First-principles data

r2SCAN predicts that RhPd5 [P4/mmm] (-3% biaxial strain in the (100) plane) has a lowest q = 0 optical phonon frequency ν_opt (minus sign if imaginary) of 74.65 cm-1.
PBEsol predicts that orthorhombic SrLuAgSe3 [No. 63] has a CBM effective mass of 0.63 m₀.
r2SCAN gives monoclinic Bi2Se3 [No. 11] (under biaxial strain of -1.5% in the (100) plane) a volume of 31 Å³/atom. In experiments on unstrained Bi2Se3 (R-3m), the volume is 28.38 Å³/atom (diffraction).
PBEsol gives monoclinic ordered CuIn0.5Ga0.5SeTe [No. 5] (remark: without LO-TO splitting) a top zone-centre optical mode of 211 cm-1.